Calculated properties

[vdW-DF-C09] rutile GeO2 (space group P42/mnm), +1.5% shear strain between [001] and [110] (remark: without LO-TO splitting): highest zone-center phonon frequency = 808 cm-1; vs measured: unstrained GeO2 (rutile-type, P42/mnm): highest zone-centre phonon = 873 cm⁻¹ (300 K, micro-Raman spectroscopy)
[PET-OMAD-S (machine-learned potential)] CsAgTe (space group P4/nmm) (remark: without LO-TO splitting): highest zone-center phonon frequency = 114 cm-1
[DFT-r2SCAN] FeSi-type RuSi (space group P213, No. 198) (remark: without LO-TO splitting): highest zone-center phonon frequency = 446 cm-1
[DFT-HSE06] TaPd2Al (space group P4/mmm), -1% biaxial strain in the (001) plane (remark: without LO-TO splitting): highest zone-center phonon frequency = 297 cm-1
[DFT-PBEsol] Cd3Sn2Se2Te3 (space group R3m, No. 160), using the Pb3Sn2Se2Te3 cell parameters (remark: without LO-TO splitting): highest zone-center phonon frequency = 137 cm-1
[DFT-HSE06] FeSi2 (space group P42/mnm), on the lattice of FeGe2 (remark: without LO-TO splitting): highest zone-center phonon frequency = 437 cm-1
[DFT (LDA)] Ca2HfS4 (space group I4/mmm, No. 139) (remark: without LO-TO splitting): highest zone-center phonon frequency = 441 cm-1
[DFT-r2SCAN] BaLa2SnO6 (space group R3, No. 146) (remark: without LO-TO splitting): highest zone-center phonon frequency = 568 cm-1